{"compound": "InBSi", "space_group": "P63/mmc", "method": "PET-OMAD-S (machine-learned potential)", "volume [Å³/atom]": 17}
{"compound": "indium(III) nitride (InN)", "space_group": "F-43m", "method": "HSE03", "calculated band gap [eV]": 0.2, "observed": "band gap = 0.61 eV (zincblende, direct)"}
{"compound": "rock-salt gallium(III) phosphide", "method": "GFN1-xTB (tight binding)", "shear modulus (Hill average) [GPa]": 36.84, "Young's modulus (Hill average) [GPa]": 95.88, "elastic constant C11 [GPa]": 141.7, "elastic constant C12 [GPa]": 49.84, "elastic constant C44 [GPa]": 31.79, "observed": "GaP (F-43m): shear modulus = 55.3 GPa (isotropic average of measured elastic constants), Young's modulus = 142 GPa"}
{"compound": "Ce2GaSb4As", "space_group": "Cmmm", "method": "PET-OMat-S (machine-learned potential)", "volume [Å³/atom]": 25}